Computed values

When InGa3N4 (alloy, P63mc) is measured, the band gap is 2.55 eV (film, 105 nm, 295 K, optical transmission). According to DFT-PBE, trigonal indium gallium nitride InGa3N4 (P3m1) (+1% biaxial (0001) strain at constant perpendicular cell length) has a calculated band gap of 0.6 eV.
In the lab, HgSO4 (Pmn21) shows a band gap of 4.13 eV (298 K, UV-Vis-NIR transmittance). According to HSE06@PBE, HgSO4 (F-43m) has a calculated band gap of 3.6 eV.